| Crystal | Symmetry | Case | Theory | Remark | Result | measured |
|---|---|---|---|---|---|---|
| Co3Cu | P4/mmm | - | PBEsol | - | net magnetization 1.17 Bohr magnetons per atom | - |
| trigonal AlB2As3 | P-3m1 | at 1 GPa | HSE06 | - | theoretical band gap 0.00 eV | - |
| monoclinic ZrBr4 | P2/c | +3% biaxial strain in the (001) plane, other dimensions held | rev-vdW-DF2 | doubtful | CBM effective mass 2.93 mₑ | - |
| diamond cubic Sn | - | - | MACE-MPA-0 (machine-learned potential) | - | mean atomic volume 35.8 Å3/atom | volume 34.19 Å³/atom (diffraction) |
| heazlewoodite (Ni3S2) | - | +3% biaxial strain in the (0001) plane | rev-vdW-DF2 | - | density of states within about 0.2 eV of the Fermi energy 0.442 states/eV per atom; ΔE vs. the undeformed cell 19.09 meV per atom; ⟨σ∥⟩ (tension positive) 7.436 GPa | - |
| trigonal K2PtC2 | P-3m1 | +2% uniaxial strain along [11-20] | GLLB-SC | - | theoretical band gap 2.42 eV | - |
| CuZr | Cmcm | - | PET-OMat-S (machine-learned potential) | - | total-energy difference E − E_Cm 2.70 meV per atom | - |
| tetragonal PbTiO3 | P4mm | +0.8% biaxial strain in the (001) plane | PBEsol | - | strain along the (001) plane normal -1.971 % | - |
| monoclinic HfW2Ti5C8 | C2/m | +3.38% shear strain between [010] and [001] | r2SCAN | - | density of states within about 0.4 eV of the Fermi energy 0.248 states/eV per atom; ΔE vs. the undeformed cell 8.195 meV per atom; shear stress τ 7.385 GPa | - |
| hexagonal La2MoN2O2 | P-6m2 | at 5 GPa | PBEsol | - | mean atomic volume 14.4 Å3/atom | - |
| AlCo | P4/nmm | - | PBEsol | - | density 5.853 g cm⁻³; avg. NN distance rNN 2.400 angstrom; lattice constant a 2.994 angstrom; length of lattice vector c 5.440 angstrom; average Co-site bond length (10 nearest neighbors) 2.536 angstrom | AlCo (B2, Pm-3m): density 6.14 g/cm³ (from lattice parameters) |
| tetragonal Mg4PbP2As2 | P4/mmm | - | r2SCAN | - | mean atomic volume 24.5 Å3/atom | - |
| pyrite-type SiO2 | - | - | HSEsol | - | theoretical band gap 6.33 eV | SiO2 (quartz, P3121): band gap 9.0 eV (approximate) |
| tetragonal W2AuAl5 | P4/mmm | +1.5% biaxial strain in the (001) plane, other dimensions held | PBE | doubtful | density of states within about 0.2 eV of the Fermi energy 0.204 states/eV per atom | - |
| monoclinic GeSiN2O | P21 | +1.5% biaxial strain in the (100) plane, other dimensions held | revPBE+D3(BJ)-ATM | - | theoretical direct gap Eg,dir 3.709 eV | - |
| PdAl2Si2 | P-3m1 | - | PET-OMat-S (machine-learned potential) | - | E_f -0.07 eV per atom | - |
| rhombohedral CuFeC2O6 | R-3 | - | r²SCAN0 | - | maximum site-projected spin moment 4.152 Bohr magnetons | - |
| SrGeN2 | P4/nmm | - | revTPSS | doubtful | density of states within about 0.2 eV of the Fermi energy 0.162 states/eV per atom | - |
| InSb | - | freestanding sheet | LDA+SOC | - | E_vac − EF 4.54 eV | - |
| rhombohedral GaP | R-3m | -0.5% biaxial strain in the (11-20) plane | GFN1-xTB (tight binding) | - | ΔE vs. the undeformed cell 0.469 meV per atom; ⟨σ∥⟩ (tension positive) -0.659 GPa | - |
| Sc2Se2Te | - | sheet | PBEsol | - | VBM depth below vacuum 5.62 eV | - |
| orthorhombic Ga3AlAs4 | Amm2 | at 1.5 GPa | PBEsol | - | mean atomic volume 22.3 Å3/atom | - |
| Zn2NBr | - | freestanding sheet, +2% biaxial strain in its plane | PBE | - | ΔE vs. the undeformed cell 7.440 meV per atom; mean in-plane stress (σxx + σyy)/2 (negative in compression) 2.131 N/m | - |
| Fe2CoPd | P4/mmm | -4.5% biaxial strain in the (001) plane | r2SCAN | - | density of states within about 0.2 eV of the Fermi energy 0.596 states/eV per atom; mean carrier speed at the Fermi energy 4.227 10⁵ m/s; DOS spin polarization near EF -56.01 %; maximum site-projected spin moment 3.124 Bohr magnetons | - |
| ZrTiO4 | I-4m2 | +2.4% uniaxial strain along [110], other dimensions held | PBEsol | - | theoretical band gap 2.21 eV | unstrained ZrTiO4 (alloy, Pbcn): band gap 3.65 eV (diffuse reflectance at room temperature) |
| tetragonal Cd4SnS3Te2 | I4mm | - | SevenNet-0 (machine-learned potential) | doubtful: it relaxed to a cell whose proportions differ from the given one's by over 8% | mean atomic volume 25.8 Å3/atom | - |
| hexagonal FeBC | P63mc | - | PBEsol | doubtful: it includes the strain energy of another functional's geometry | E_f 0.05 eV per atom | - |
| trigonal CrMoN2 | P-3m1 | - | MACE-MPA-0 (machine-learned potential) | - | bulk modulus B0 411 GPa | - |
| orthorhombic TaTi3Si4 | Pmmm | +3% biaxial strain in the (001) plane | r2SCAN | - | mean atomic volume 15.2 Å3/atom | - |
| Nb3Si | Pm-3m | - | PBEsol | - | E_f -0.28 eV per atom | - |
| monoclinic Y6ScGaN8 | P2/m | - | PET-OMAD-S (machine-learned potential) | without LO-TO splitting | highest-frequency Γ mode without LO–TO splitting 592 1/cm | - |
| ScZn3Ag4 | Im-3m | - | LDA | - | theoretical band gap 0.00 eV | - |